Simulation summary

Compound, Symmetry, System, Functional, Remark, Result, measured
In2TeSe, P1, "neutral Te vacancy defect (Vac(Te)) (site 1 of 4), supercell of 32 atoms", PBE+D3(BJ), -, average nearest-neighbor outward relaxation at the defect site -0.019 angstrom; greatest distance moved by any host atom 0.938 angstrom, -
rock-salt indium mononitride, -, "(001) surface, t_film = 11.8 Å", PBE, -, surface energy γ 0.74 J m⁻², -
r-BN, R3m, "sheet, 1 layer", LDA, -, formation energy per atom -1.51 eV per atom, -
SnGe3Se2Te2, Cm, "(010) surface, 6.2 Å film", PBEsol, -, average nearest-neighbour interatomic distance 2.596 angstrom; vertical distance between the film's topmost and bottommost nuclei 4.238 angstrom; smallest interatomic separation 2.346 angstrom, -
Hf3ZrAl12, Amm2, -, r²SCAN, -, formation energy per atom -0.46 eV per atom, -
ilmenite magnesium metastannate, -, "(0001) surface, t_film = 4.7 Å", PBEsol, -, CBM depth below vacuum 2.48 eV, -
Fe2PtPd, P4/mmm, -, PET-OMat-S (machine-learned potential), -, volume per atom 13.9 Å³ per atom, -
Sn3Se2Te, P-3m1, -, revTPSS, -, computed electronic gap between occupied and empty levels 0.065 eV, -
TiSnSSe3, P3m1, "neutral Se on the S site (Se(S)), supercell of 24 atoms", PBE0, -, computed largest gap near E_F 1.306 eV; computed electronic gap between occupied and empty levels 1.306 eV, -
HfTiMo2Si4, Pm, "neutral interstitial N (N(i)), supercell of 32 atoms", r²SCAN, -, greatest distance moved by any host atom 0.424 angstrom, -
CuPt-ordered InGaAs2, R3m, "(11-20) surface, t_film = 6.2 Å", PET-OMat-S+D3(BJ) (machine-learned potential), -, surface energy γ 0.71 J m⁻², -
CuPt-type Ga2AsSb, -, "(11-20) surface, t_film = 8.5 Å", PBE, -, CBM depth below vacuum 3.96 eV, -
GaAl3O6, R3, "Pb substituting for Ga, 1 in 4", PBEsol, -, total magnetic moment per cell 0.978 μB; largest local magnetic moment (spin contribution) 0.265 μB, -
fcc palladium, -, -, revPBE, -, electronic DOS in a window of about ±0.2 eV centered on the Fermi energy 2.168 states/eV per atom; mean magnitude of the group velocity on the Fermi surface 2.856 10⁵ m/s, -
IrPd2, P-3m1, "Co atom occupying an Ir lattice site (Co(Ir)), 1 of 9 replaced", PBE, doubtful, total magnetic moment per cell 4.04 μB, -
Ge4Te3Se, -, "Sb atom occupying a Te lattice site (Sb(Te)) (site 2 of 2) in a sheet, 16.7% Sb doping", PBE, doubtful, total magnetic moment per cell 0.311 μB; largest local magnetic moment (spin contribution) 0.028 μB, -
PtNiSi2, Pmn2_1, "(100) surface, t_film = 7.0 Å", PBE, -, WF 4.82 eV, -
Sn2GeSSe5, Cm, "sheet, 3 layers", r2SCAN+D3(BJ), -, average nearest-neighbour interatomic distance 2.587 angstrom; vertical distance between the top and bottom atoms 15.57 angstrom; mean spacing of neighbouring layers 6.184 angstrom, -
ZrTiN2, P4/mmm, "(110) surface, 8.8 Å film", PBEsol, -, electronic DOS in a window of about ±0.2 eV centered on the Fermi energy 0.461 states/eV per atom, -
Co, Fm-3m, -, PBEsol, -, volume per atom 10.4 Å³ per atom, "volume 11.13 Å³/atom (291 K, diffraction)"
Sn2Si5Ge7, Imm2, "neutral Sn on the Si site (Sn(Si)) (site 1 of 3), 28-atom supercell, referenced to the pure elements", PET-MAD-S 1.6 (machine-learned potential), -, formation energy 0.19 eV, -
In3GaS4, P3m1, -, PBE+D3(BJ), -, formation energy per atom -0.60 eV per atom, -
dinickel boride (Ni2B), I4/mcm, "Zn atom occupying a Ni lattice site (Zn(Ni)), 1 of 16 replaced", PBE, -, "unit cell dimension a 5.003 angstrom; cell parameter along the c axis 4.277 angstrom; ⟨d_NN⟩ (dopant site, 15-fold coordination) 2.509 angstrom; relative change in volume per atom 1.414 %", -
Ta3CN2, Amm2, "Bi atom occupying a Ta lattice site (Bi(Ta)) (3-fold site), 8.33% Bi doping", PBE, -, "unit cell dimension a 2.919 angstrom; b-axis length 9.439 angstrom; cell parameter along the c axis 5.269 angstrom; ⟨d_NN⟩ (dopant site, 3-fold coordination) 2.398 angstrom; relative change in volume per atom 2.591 %", -
GeSiO4, Cmmm, "(010) surface, t_film = 15.3 Å", MACE-MPA-0 (machine-learned potential), -, surface energy γ 1.01 J m⁻², -
Ge3C2S2, P3, "neutral Ge vacancy defect (Vac(Ge)) (3-fold site), 28-atom supercell, referenced to the pure elements", PBEsol, "doubtful: the cells may differ in a second way, such as a distortion that only some of them made, so their differences needn't come from the stated change", formation energy 1.38 eV, -
Ca4I5Br3, Cm, -, r²SCAN, -, hole effective mass (harmonic mean over directions) 1.327 m0; enthalpy of mixing ΔH_mix from the Pnnm end members CaBr2 and CaI2 9.927 meV/atom, -
Au2InGa2, P6_3/mmc, "(0001) surface, t_film = 6.4 Å", r²SCAN, -, surface energy γ 0.73 J m⁻², -
Mo, Im-3m, -, PBE, -, unit cell dimension a 3.158 angstrom; calculated density 10.12 g/cm^3; average nearest-neighbour interatomic distance 2.735 angstrom; smallest interatomic separation 2.735 angstrom, "a = 3.14 Å, density 10.28 g/cm³"
CdHgSTe, R3m, "(11-20) surface, t_film = 4.5 Å", PBE, -, computed min. direct gap 1.534 eV, -
chalcopyrite copper indium selenide, I-42d, "(110) surface, t_film = 6.1 Å", LDA, -, CBM depth below vacuum 4.67 eV, "CuInSe2 (chalcopyrite, I-42d): electron affinity 4.6 eV (300 K)"
ilmenite CdSnO3, R-3, -, WC, doubtful, hole effective mass (harmonic mean over directions) 2.608 m0, -